DFT results

* BiSb in No. 160: r2SCAN+rVV10 mean atomic volume 33 A^3/atom
* NiAl3 in Pnma: r²SCAN mean atomic volume 14 A^3/atom
* orthorhombic Li₂TiMoO₆ in Pnn2, no. 34: r2SCAN+rVV10 mean atomic volume 10 A^3/atom
* Na3VO4 in P-421c: r²SCAN mean atomic volume 13 A^3/atom
* AuZr6N4 in I4/mmm: r²SCAN mean atomic volume 15 A^3/atom
* Pa2NiGa4Bi2 in I4/mmm: r²SCAN mean atomic volume 22 A^3/atom
* LuBi$_3$O$_6$ in No. 148: r²SCAN mean atomic volume 17 A^3/atom
* Pd6As2P in C2/m: r²SCAN mean atomic volume 16 A^3/atom
* Na$_3$BaLaO$_4$ in No. 12: r²SCAN mean atomic volume 17 A^3/atom
* TbCuAs$_2$ in No. 129: r²SCAN mean atomic volume 19 A^3/atom [measured: volume 18.83 Å³/atom (293 K, diffraction)]
* SmPdAl in No. 62: r²SCAN mean atomic volume 21 A^3/atom
* rock-salt RbH: r²SCAN mean atomic volume 27 A^3/atom [measured: volume 27.35 Å³/atom (298 K, diffraction)]
* Rb$_2$Cu$_7$Te$_2$S$_4$ in No. 35: r²SCAN mean atomic volume 21 A^3/atom
* ScFeP in No. 62: r²SCAN mean atomic volume 14 A^3/atom
* BaCuP in No. 194: r²SCAN mean atomic volume 23 A^3/atom
* PrAlGe in No. 109: r²SCAN mean atomic volume 23 A^3/atom [measured: volume 22.07 Å³/atom (diffraction)]
* Li$_2$SrCaN$_2$ in No. 11: r²SCAN mean atomic volume 15 A^3/atom
* Mg3Rh8In4Sn3 in P4/mmm, no spin: r²SCAN mean atomic volume 17 A^3/atom
* La$_2$LuO$_4$I in No. 123: r2SCAN+rVV10 mean atomic volume 19 A^3/atom
* LaPt$_4$In in No. 216: GGA-PBE mean atomic volume 19 A^3/atom
* NbO2F in Amm2: r2SCAN+D4 mean atomic volume 15 A^3/atom
* AgNbS$_2$ in No. 194: r2SCAN+rVV10 mean atomic volume 17 A^3/atom
* LaRu in No. 221, no spin: GGA-PBE mean atomic volume 23 A^3/atom
* CsInZr$_2$O$_6$ in No. 12: r2SCAN+rVV10 mean atomic volume 17 A^3/atom
* AcPd$_2$Zn$_2$ in No. 139: r²SCAN mean atomic volume 20 A^3/atom
* Ba$_5$Cd$_4$Zn$_6$O$_{15}$ in No. 12: r²SCAN mean atomic volume 14 A^3/atom
* Sc2CF2 in P-3m1: r²SCAN mean atomic volume 13 A^3/atom
* Ba2P2O7 in Pnma: r²SCAN mean atomic volume 17 A^3/atom [measured: volume 16.36 Å³/atom (296 K, diffraction)]
* CuCdI$_3$ in No. 166: optB86b-vdW mean atomic volume 32 A^3/atom
* ThCoGe$_2$ in No. 63: GGA-PBEsol mean atomic volume 18 A^3/atom
* AcNpO$_4$ in No. 12: r²SCAN mean atomic volume 15 A^3/atom
* CsSb$_2$Se$_4$ in No. 2: r2SCAN+rVV10 mean atomic volume 31 A^3/atom